First-principles data

* Ag2ScInF12 [P-1, No. 2]: DFT-r2SCAN volume 14.6 Å³ per atom
* Cs3Cd2I2Br5 [I4/mmm, No. 139]: r2SCAN+rVV10 volume 37.5 Å³ per atom
* LiCo2P2 [I4/mmm, No. 139]: DFT-r2SCAN volume 12.2 Å³ per atom
* RbLaSe3 [Pmmn, No. 59]: r2SCAN+rVV10 volume 31.2 Å³ per atom
* SrTl2Al2 [I4/mmm, No. 139]: r2SCAN+rVV10 volume 26.1 Å³ per atom
* ScCr3Se4S2 [C2/m, No. 12]: r2SCAN+rVV10 volume 20.0 Å³ per atom
* PbHg(SCN)4 [I222, No. 23]: DFT-r2SCAN volume 21.1 Å³ per atom
* Ba3Bi2ThO9 [P3c1, No. 158], NSP calculation: DFT-r2SCAN volume 17.2 Å³ per atom
* NaSi2P5 [C2/m, No. 12]: r2SCAN+rVV10 volume 21.6 Å³ per atom
* PdCd2 [Pnma, No. 62]: DFT-r2SCAN volume 18.2 Å³ per atom
* KHSe [R3m, No. 160]: r2SCAN+rVV10 volume 24.9 Å³ per atom
* Li2PtF [P6_3/mmc, No. 194]: r2SCAN+rVV10 volume 10.7 Å³ per atom
* KH3F4 [R-3c, No. 167]: DFT-r2SCAN volume 11.5 Å³ per atom [observed: volume 11.86 Å³/atom (diffraction)]
* RbAuTe [P6_3/mmc, No. 194]: r2SCAN+rVV10 volume 32.8 Å³ per atom [observed: volume 32.81 Å³/atom (diffraction)]
* Mg3Ir2H3 [P3m1, No. 156]: DFT-r2SCAN volume 12.0 Å³ per atom
* ZnCo(PO4)(OH) [P-1, No. 2]: r2SCAN+U volume 11.8 Å³ per atom
* HgGa4As4Se [R3m, No. 160]: r2SCAN+rVV10 volume 23.6 Å³ per atom
* CdSb [Immm]: DFT-r2SCAN volume 25.7 Å³ per atom [observed: CdSb (Pbca): volume 28.46 Å³/atom (diffraction)]
* Al3BC3 [P6_3/mmc, No. 194]: DFT-r2SCAN volume 11.3 Å³ per atom
* PdAsSe [P213]: r2SCAN+rVV10 volume 19.1 Å³ per atom [observed: volume 18.87 Å³/atom (diffraction)]
* TiGeTe [P4/nmm, No. 129]: r2SCAN+rVV10 volume 21.0 Å³ per atom
* Rb2LiTlF6 [Fm-3m]: DFT-r2SCAN volume 15.3 Å³ per atom
* BiNbS2 [R3m]: DFT-PBEsol volume 21.3 Å³ per atom
* GeNb3Te3 [P6_3/m, No. 176]: r2SCAN+rVV10 volume 24.5 Å³ per atom